optB88-vdW gives Pd5Sn (R32) (remark: doubtful: it includes the strain energy of another functional's geometry) a ΔE$_f$ of -0.3 eV atom⁻¹. DFT-HSE06 predicts that V3Te4 (P63/m) has a ΔE$_f$ of -0.4 eV atom⁻¹. DFT (LDA) predicts that CsCa$_4$P$_2$As (P4/mmm, #123) (remark: doubtful: it includes the strain energy of another functional's geometry) has a ΔE$_f$ of -0.9 eV atom⁻¹. DFT-PBEsol predicts that CuZn$_2$Al (Pmmn, #59) has a ΔE$_f$ of -0.1 eV atom⁻¹. DFT-r2SCAN gives HfAgInSn (Pmmm, #47) a ΔE$_f$ of -0.1 eV atom⁻¹. DFT-PBEsol gives TiNb2Fe2Pd (I4mm) a ΔE$_f$ of -0.3 eV atom⁻¹. AM05+SOC gives yttrium platinum borocarbide (I4/mmm, #139) (remark: doubtful: it includes the strain energy of another functional's geometry) a ΔE$_f$ of -0.6 eV atom⁻¹. DFT-PBEsol predicts that CsAuZnTe$_2$ (Cmme, #67) has a ΔE$_f$ of -0.5 eV atom⁻¹. r²SCAN+D3(BJ)-ATM gives Mg2Pd3Ga (P-3m1) a ΔE$_f$ of -0.7 eV atom⁻¹. DFT-PBEsol gives ZrNbSiC (P$\bar{6}$m2, #187) a ΔE$_f$ of -0.7 eV atom⁻¹. As measured, V2CAl (P63/mmc) has a formation enthalpy of -188 kJ/mol, or -0.488 eV per atom (give or take 0.037, at 298 K, from a reaction's equilibrium temperature). DFT-PBEsol gives V2CAl (R-3m) a ΔE$_f$ of -0.5 eV atom⁻¹. DFT-HSE06 predicts that Cr$_2$Pt$_3$ (I4/mmm, #139) (remark: doubtful: it relaxed to a cell whose proportions differ from the given one's by over 8%) has a ΔE$_f$ of -0.3 eV atom⁻¹. vdW-DF-cx predicts that Hg4MgZnSe4Te2 (C222) has a ΔE$_f$ of -0.4 eV atom⁻¹. optB88-vdW gives BaLu$_2$O$_4$ (Fd$\bar{3}$m, #227) (remark: doubtful: it includes the strain energy of another functional's geometry) a ΔE$_f$ of -3.6 eV atom⁻¹. r²SCAN+D4 predicts that Sr$_6$Mg$_3$Zn$_2$Cu (Cmmm, #65) (remark: doubtful: it includes the strain energy of another functional's geometry) has a ΔE$_f$ of 0.0 eV atom⁻¹. r²SCAN+rVV10 gives ZrNiSi$_4$ (R$\bar{3}$m, #166) a ΔE$_f$ of -0.4 eV atom⁻¹. DFT-PBEsol gives Ga$_5$P$_2$As$_2$Sb (Imm2, #44) a ΔE$_f$ of -0.3 eV atom⁻¹. N12 predicts that TaHf$_2$Mo$_3$Al$_2$ (C2, #5) has a ΔE$_f$ of -0.2 eV atom⁻¹. rMS-RPBEl gives HfGe (Fm$\bar{3}$m, #225) a ΔE$_f$ of -0.6 eV atom⁻¹. MACE-MPA-0 (machine-learned potential) predicts that WCo$_2$ (Cmcm, #63) has a ΔE$_f$ of 0.0 eV atom⁻¹. DFT-PBEsol gives Ca$_2$N$_2$S (C2/c, #15) a ΔE$_f$ of -1.2 eV atom⁻¹. HSE06+D3(BJ) predicts that Ti$_2$SnS$_2$Se$_4$ (P3m1, #156) has a ΔE$_f$ of -1.1 eV atom⁻¹. SevenNet-l3i5 (machine-learned potential) gives Mg3Zn2S4Te (P1) a ΔE$_f$ of -1.0 eV atom⁻¹. DFT-HSE06 predicts that Pd$_2$AsTe (P$\bar{6}$m2, #187) has a ΔE$_f$ of -0.4 eV atom⁻¹.